At the PET-OMAD-S (machine-learned potential) level, K4PbTe3 (I4/mcm) shows a ΔE_f of -0.77 eV per atom.

At the PET-OMat-S (machine-learned potential) level, monoclinic AlGaIn2N4 (Cm) (+2% [100] uniaxial strain) shows an E_strain of 3.263 meV atom⁻¹ and a uniaxial tensile stress (negative in compression) of 3.860 GPa.

Experiment gives ScSe (Fm-3m) a volume of 20.09 Å³/atom (diffraction). According to LDA, rock-salt scandium monoselenide has an atomic volume of 19.1 Å^3/atom.

At the GGA-PBEsol level, GaAl2 (P-3m1) (+2.4% biaxial strain in the (0001) plane) shows a DOS near E_F (about ±0.2 eV) of 0.379 states/eV per atom and a mean magnitude of the group velocity on the Fermi surface of 13.99 10⁵ m/s.